Simulation summary

Compound & Space group & Theory & Result & experiment \\
\hline
Sr2Co3O5 & Immm & mBEEF & DOS near E_F (about ±0.2 eV) 0.583 states/eV per atom; near-E_F spin polarization -72.66 %; largest on-site spin moment 2.482 Bohr magnetons & - \\
ZrIr2Li & P4/mmm & vdW-DF2 & mean atomic volume 16.6 Å3/atom & - \\
LaYO2Te & I4mm & PBEsol & ΔH_f -3.02 eV atom⁻¹ & - \\
HfPtSi & Pnma & r²SCAN & mean atomic volume 16.0 Å3/atom & volume 15.91 Å³/atom (diffraction) \\